First-principles data

formula & symmetry & system & theory & remark & result & experiment \\
\hline
NbH & I4/mmm & (001) slab, 11.8 Å film & PBE & doubtful: it includes the strain energy of another functional's geometry & surface energy 2.44 J/m² & - \\
IrNiGe2 & Pmn21 & (100) slab, 5.4 Å film & PBE & - & work function 4.64 eV & - \\
alpha-MgH2 & P42/mnm & (001) slab, 6.0 Å film & PET-MAD-S 1.6 (machine-learned potential) & - & surface energy 0.75 J/m² & - \\
CsAgF3 & I4/mcm & - & PET-MAD-S 1.6 (machine-learned potential) & doubtful & volume 17.3 Å³ per atom & volume = 17.94 Å³/atom (diffraction) \\
ScNbS2Se2 & C2/m & two-dimensional structure, 2 layers & PBE+D3(BJ) & - & cleavage energy 0.41 J/m² & - \\
InGaBP3 & P3m1 & (11-20) surface, 3.7 Å film & HSEsol & - & ionization energy 5.95 eV & - \\
In2SiGeO7 & Cm & - & revPBE & doubtful: it includes the strain energy of another functional's geometry & formation energy -1.73 eV per atom & - \\
TiGe3O8 & Immm & - & PBEsol & - & calculated band gap 1.45 eV & - \\
Sn3SiGe5C9 & P31m & Bi at the Sn position (Bi_Sn), 1 in 6 & PBEsol & doubtful: the moment doesn't fit the electron count, so bands are partly filled on this k-mesh & net spin moment of the cell 0.624 μB; largest spin moment on one atom 0.090 μB & - \\
Ge2SbBiSe5 & P3m1 & two-dimensional structure, 1 layer & LDA & doubtful & ionization energy 5.30 eV & - \\
Li5NCl2 & R-3m & Si at the N position (Si_N), 1 in 4 & PBEsol & doubtful: the moment doesn't fit the electron count, so bands are partly filled on this k-mesh & net spin moment of the cell 0.560 μB; largest spin moment on one atom 0.122 μB & - \\
PdNiSi2 & Pmm2 & (110) slab, 6.8 Å film & PBEsol & - & work function 4.85 eV & - \\
GaAl5N3As3 & P3m1 & neutral N interstitial (N_i), 48-atom cell & r2SCAN & - & density of states within about 0.4 eV of the Fermi level 0.133 states/eV per atom & - \\
MgGeN2 & R3m & (11-20) slab, 9.6 Å film & PBEsol & - & ionization energy 4.90 eV & - \\
Sc4SnO8 & C2/m & - & PBE & - & calculated widest gap near the Fermi level 3.083 eV; calculated gap between filled and empty levels 3.083 eV & - \\
GeSiO4 & P2/c & neutral vacancy on the Ge sublattice (V_Ge), 24-atom cell & PBE+D3 & - & net spin moment of the cell 4 μB; largest spin moment on one atom 0.548 μB & - \\
CaBi2 & Cmcm & (110) surface, 9.1 Å film & PBEsol & - & surface energy 0.61 J/m² & - \\
GaAlN2 & P3m1 & (11-20) slab, 6.3 Å film & PBEsol+D3(BJ) & doubtful: it includes the strain energy of another functional's geometry & surface energy 2.50 J/m² & - \\
FeAl & Pm-3m & (110) slab, 8.0 Å film & PBE & - & magnetic moment 0.72 μB per atom & - \\
α-Ga2O3 & - & (0001) slab, 9.0 Å film & PBEsol & - & electron affinity 4.07 eV & Ga2O3 (C2/m): electron affinity = 4 eV (approximate) \\
Sn3Ge2Si & P3m1 & P at the Ge position (P_Ge) (next to 4 Sn), 12.5% P & PBE & - & lattice constant a 4.360 Å; lattice constant c 10.66 Å; mean distance from the doped site to its 4 nearest neighbours 2.662 Å; change in volume per atom 0.287 % & - \\
SiGe & Imm2 & (010) slab, 12.9 Å film, hydrogen-capped & PBEsol & - & ionization energy 4.35 eV & - \\
rosiaite-type SrSb2O6 & - & neutral vacancy on the O sublattice (V_O), 27-atom cell, from the pure elements & MACE-MPA-0 (machine-learned potential) & - & formation energy 4.29 eV & - \\
In2TeSe & Cm & two-dimensional structure, 2 layers & PET-OMat-S+D3(BJ) (machine-learned potential) & - & cleavage energy 0.31 J/m² & - \\